Computed values

HSE06 gives 4H-cadmium(II) iodide (P6₃mc) a calculated minimum direct band gap of 3.295 eV. In the lab, CdI2 (P63mc) shows a smallest direct gap of 3.8 eV (at an unstated temperature, by optical reflectivity, on a single crystal).

PBE0@PBE predicts that InGaAl₅As₇ (indium gallium aluminum arsenide) (Cm) (+2% uniaxial strain along [010]) has a calculated minimum direct band gap of 2.308 eV.